First-principles data

## orthorhombic CoErO3
PBE+U results
V/N: 10.3 Å³ per atom
experimental value: volume 10.20 Å³/atom (diffraction)

## Te [C2/m]
r²SCAN+D3(BJ) results
remark: doubtful: it relaxed to a cell whose proportions differ from the given one's by over 8%
V/N: 31.9 Å³ per atom
experimental value: Te (P3121): volume 34.00 Å³/atom (diffraction)

## Ge3N8Si3 [C2]
GGA-PBEsol results
remark: doubtful
hole effective mass (harmonic mean over directions): 1.361 m_0

## AlAs3Ga4Sb2 [Cm], +1.6% (001) biaxial strain
SevenNet-l3i5 (machine-learned potential) results
strain energy E_s: 3.454 meV per atom
half-trace of the in-plane stress tensor (compression negative): 1.308 GPa

## In3Y [Fm-3m], at 3 gigapascals
PET-MAD-S 1.6 (machine-learned potential) results
V/N: 24.9 Å³ per atom
experimental value: In3Y (Pm-3m) at ambient pressure: volume 24.33 Å³/atom (diffraction)

## AsIn2P [P2_13]
GGA-PBE results
V/N: 25.6 Å³ per atom

## O7TaY3 [Cmmm]
vdW-DF-cx results
remark: doubtful
m_e*: 0.86 m_0

## Ga2PSb [P4/mmm], in the In2PSb lattice
DFT-LDA results
near-Fermi-level density of states (DOS, window half-width ≈ 0.2 eV): 0.655 states/eV per atom
average Fermi velocity: 7.366 10⁵ m/s

## PbCdSe2 [P4/mmm]
WC results
near-Fermi-level density of states (DOS, window half-width ≈ 0.2 eV): 0.165 states/eV per atom
average Fermi velocity: 6.618 10⁵ m/s

## Mn2FeCo [P4mm], +0.75% biaxial strain in the (110) plane
PW91 results
magnetic moment: 1.70 μB per atom

## SnZrSe2Te2, sheet, +1.2% biaxial strain in its plane
GGA-PBEsol results
remark: doubtful
near-Fermi-level density of states (DOS, window half-width ≈ 0.2 eV): 0.230 states/eV per atom

## high tridymite (O2Si), -1% (11-20) biaxial strain
PBE+D3(BJ) results
remark: doubtful
hole effective mass (harmonic mean over directions): 1.440 m_0

## Ga2MnO5 [Cmcm]
r²SCAN results
largest local magnetic moment (spin contribution): 2.900 μ_B

## Cd3Co2MgO6 [P31m]
r²SCAN results
remark: not the ground state
V/N: 13.9 Å³ per atom

## Ag2Cu2Al [Immm]
GGA-PBE results
V/N: 15.0 Å³ per atom

## HfZrN2 [R-3m], -0.75% biaxial strain in the (0001) plane
r²SCAN results
computed band gap: 0.00 eV